Simulation summary

Q: What does r²SCAN+U give for Cr8O21 (chromium oxide) (P-1, triclinic)?
A: The largest site-resolved magnetic moment is 2.27 Bohr magnetons, the magnetization is 0.00 T and the energy change from FM to the most stable non-FM ordering is -15 meV per magnetic atom.

Task: estimate the r²SCAN result for CsCrO3F (cesium fluorochromate) (Cc, monoclinic).
Answer: density ρ 3.57 g/cm^3, energy relative to the most stable decomposition products -11 meV atom⁻¹ and cohesive energy 4.47 eV per atom

Task: estimate the PBE result for YSe2 (yttrium diselenide) (P4/nmm, tetragonal).
Answer: ΔH_f -1.58 eV per atom

Task: estimate the r²SCAN result for Br2GdO4Re (I-4m2, tetragonal).
Answer: volume 22.9 Å³ per atom

Q: What does HSE06 give for wurtz-stannite CdLi2S4Si?
A: The calculated bandgap energy is 3.85 eV.
Measurements on CdLi2S4Si (Pmn21) find a band gap of 3.76 eV.

Task: estimate the r²SCAN result for TiCoAs (titanium cobalt arsenide) (Pnma, orthorhombic).
Answer: density ρ 7.57 g/cm^3, cohesive energy 4.86 eV per atom and total density of states (TDOS) at E_F 0.189 per eV per atom

Q: What does HSE06 give for CaLiMgN3Si (C2/m, monoclinic)?
A: The calculated bandgap energy is 4.19 eV.
In the lab, CaLiMgN3Si (C2/m) shows a band gap of 4.6 eV (powder, doped, UV/vis reflectance edge).

Q: What does PBE give for Mg2NbN3 (C2/m)?
A: The volume is 10.6 Å³ per atom.